Simulation summary

crystal, space group, case, method, remark, result, measured
PtNiCo2Hf4, "Pm, no. 6", superlattice with 1/1 periodicity, PBEsol, -, enthalpy of formation -0.62 eV/atom, -
Pd2Ag4SrBa, "Amm2, no. 38", superlattice with 1/1 periodicity, vdW-DF2, -, theoretical band gap Eg 0.00 eV, -
WCrZn2N4, "P3m1, no. 156", superlattice with 2/2 periodicity, PBEsol, -, V/N 9.9 A^3/atom, -
AuCuTi, "P6/mmm, no. 191", superlattice with 1/1 periodicity, HSE06, -, theoretical band gap Eg 0.00 eV, -
Fe3Mo, "Cmcm, no. 63", -, TM, doubtful: it includes the strain energy of another functional's geometry, enthalpy of formation 0.10 eV/atom, -
CdI2-type HfTe2, -, -, rVV10, -, unit-cell edge length a 4.012 Å; c-axis lattice parameter 6.746 Å; crystal density 7.659 g/cc; average nearest-neighbour interatomic distance 2.919 Å; average distance d_avg from Hf to the 6 nearest atoms 2.919 Å, "a = 3.951, c = 6.659 Å (CdI2 type)"
Pt2Mo, "Immm, no. 71", -, PBEsol+DMFT, -, maximum long-time d-shell magnetic moment in the paramagnetic phase 0.137 μ_B; largest unscreened (instantaneous) d-shell local moment 1.788 μ_B; quasi-particle mass in units of the bare band mass 1.080, -
BaPtInGe2, I4mm, -, r2SCAN, -, theoretical band gap Eg 0.00 eV, -
BaCuSeF, P4/nmm, -, SevenNet-0 (machine-learned potential), -, V/N 21.0 A^3/atom, -
AuNi3, "C2/m, no. 12", -, LDA, -, average DOS within approximately ±0.4 eV of the Fermi level 1.521 states/eV per atom; DOS spin polarization near EF -56.30 %; largest atomic spin magnetic moment 0.551 μ_B, -
NbBiO4, "Cmc21, no. 36", -, WC, -, theoretical band gap Eg 2.08 eV, "NbBiO4 (Pnna): band gap = 3.08 eV (powder, diffuse reflectance)"
CoMnN2, "P-4m2, no. 115", superlattice with 4/4 periodicity, LDA, -, average DOS within approximately ±0.4 eV of the Fermi level 0.798 states/eV per atom, -
Ba2KCsSb2, "P-3m1, no. 164", superlattice with 1/1 periodicity, vdW-DF-C09, -, vt (polycrystal) 1.855 km/s; Debye temperature derived from elastic moduli 181.1 K, -
AlGaTe2, P4/nmm, 4 + 4 superlattice, r2SCAN, -, theoretical band gap Eg 0.00 eV, -
AgCu2Br4, P-42m, -, PBEsol, -, theoretical band gap Eg 0.00 eV, -
WRuO4, "P-421m, no. 113", superlattice with 2/2 periodicity, r2SCAN, -, V/N 10.9 A^3/atom, -
ZrGeO4, "I41/amd, no. 141", -, rigid-ion Morse (force field), -, V/N 11.8 A^3/atom, ZrGeO4 (I41/a): volume = 10.41 Å³/atom (diffraction)
HgZnBa2O4, "P2/m, no. 10", superlattice with 1/1 periodicity, PBEsol, -, V/N 22.6 A^3/atom, -
InAlK2Sb2, "Cm, no. 8", superlattice with 3/3 periodicity, r2SCAN, -, conduction-band effective mass 0.25 m0, -
AgYLi2, "F-43m, no. 216", -, RPA@r²SCAN, -, enthalpy of formation 0.00 eV/atom, -
ZnAlAu, "P4/nmm, no. 129", superlattice with 3/3 periodicity, LDA, doubtful: it includes the strain energy of another functional's geometry, enthalpy of formation -0.17 eV/atom, -
TaNbCr3Co, P2/m, 1 + 1 superlattice, LDA, -, magnetic moment 0.00 μB per atom, -
Ni3Co3Ir4, "P4/mmm, no. 123", superlattice with 1/1 periodicity, PBEsol, doubtful, magnetic moment 0.46 μB per atom, -
Ga4Co2Mg2SrBa, "P4/mmm, no. 123", superlattice with 2/2 periodicity, HISS, -, theoretical band gap Eg 0.00 eV, -
Ag2Pd3Sb, "Cmmm, no. 65", -, PBEsol, doubtful: it relaxed to a cell whose proportions differ from the given one's by over 8%, average DOS within approximately ±0.4 eV of the Fermi level 0.393 states/eV per atom, -
SnMgSe2, "P4/mmm, no. 123", superlattice with 1/1 periodicity, LDA, -, average DOS within approximately ±0.4 eV of the Fermi level 0.113 states/eV per atom, -
TaWS4, R3m, 1 + 1 superlattice, LDA, -, average DOS within approximately ±0.4 eV of the Fermi level 0.342 states/eV per atom, -
ZrNbC, P3m1, 1 + 1 superlattice, PET-OMat-S (machine-learned potential), -, K0 157 GPa, -
CeSeCl, "P4/nmm, no. 129", -, r2SCAN, -, V/N 24.7 A^3/atom, -
fergusonite YNbO4, C2/c, -, MACE-MPA-0+D3(BJ) (machine-learned potential), -, enthalpy of formation -3.31 eV/atom, -
YGe2, "P6/mmm, no. 191", -, r2SCAN, -, crystal density 6.021 g/cc; average nearest-neighbour interatomic distance 2.744 Å; unit-cell edge length a 4.365 Å; c-axis lattice parameter 3.915 Å; average distance d_avg from Ge to the 3 nearest atoms 2.520 Å, "a = 3.935, c = 4.139 Å (AlB2 type)"
Sn2Cr3V3, "R-3, no. 148", superlattice with 2/2 periodicity, PBEsol, -, V/N 13.9 A^3/atom, -